Calculations on α-magnesium metal with PET-OMat-S (machine-learned potential) yield a volume of 22.7 Å³ per atom. Measurements on it find a volume of 23.24 Å³/atom (diffraction).
Calculations on Pd4SiGe (P-6m2) with GGA-PBEsol yield a volume of 14.2 Å³ per atom.
With rev-vdW-DF2, we obtain for PbZnSSe (P-6m2) a volume of 30.9 Å³ per atom.
Calculations on CsRbSnI6 (No. 216) with PBEsol+D3(BJ) yield a volume of 39.1 Å³ per atom.
Calculations on GdIrIn4 (P21/m) with PBE+U yield a volume of 23.6 Å³ per atom.
Calculations on YAl3N4 (No. 221) with r2SCAN meta-GGA yield a volume of 10.4 Å³ per atom.
Calculations on PtPdGeSi (No. 26) with GGA-PBE yield a volume of 16.0 Å³ per atom.
With PET-MAD-S 1.6 (machine-learned potential), we obtain for Ir3Te5Se (No. 8) (biaxial ε_∥ = +0.8%, (010) plane) a volume of 23.8 Å³ per atom.